{"formula": "orthorhombic CoCrO4", "sg": "Cmcm", "xc": "GW (G0W0 from r2SCAN)", "calculated band-gap energy [eV]": 1.86}
{"formula": "orthorhombic CrO4VZn", "sg": "Imma", "xc": "HSE06 hybrid DFT", "calculated band-gap energy [eV]": 2.56}
{"formula": "trigonal CuFeIrO6", "sg": "P-31c", "xc": "HSE06 hybrid DFT", "calculated band-gap energy [eV]": 0.54}
{"formula": "tetragonal F7Fr2KMn2", "sg": "I4/mmm", "xc": "r2SCAN+U", "calculated band-gap energy [eV]": 3.79}
{"formula": "CaBiO3", "sg": "R3", "xc": "HSE06 hybrid DFT", "calculated band-gap energy [eV]": 1.75}
{"formula": "monoclinic Mn2Te4V", "sg": "C2/m", "xc": "HSE06 hybrid DFT", "calculated band-gap energy [eV]": 0.00}
{"formula": "orthorhombic BaCaMgPSb", "sg": "Cmc21", "xc": "HSE06 hybrid DFT", "calculated band-gap energy [eV]": 1.30}
{"formula": "rhombohedral Hg", "sg": "R-3m", "xc": "HSE06 hybrid DFT", "calculated band-gap energy [eV]": 0.00, "experiment": "band gap = 0 eV (solid, a metal, no gap)"}
{"formula": "C21H18O7", "sg": "P1", "xc": "r2SCAN+rVV10", "calculated band-gap energy [eV]": 1.90}
{"formula": "tetragonal EuGeLi2S4", "sg": "I-42m", "xc": "HSE06 hybrid DFT", "calculated band-gap energy [eV]": 2.13, "experiment": "band gap = 2.54 eV"}
{"formula": "monoclinic BeCl6Mg2", "sg": "C2/c", "xc": "HSE06 hybrid DFT", "calculated band-gap energy [eV]": 6.78}
{"formula": "triclinic C30H24N4O2", "sg": "P1", "xc": "HSE06 hybrid DFT", "calculated band-gap energy [eV]": 3.15}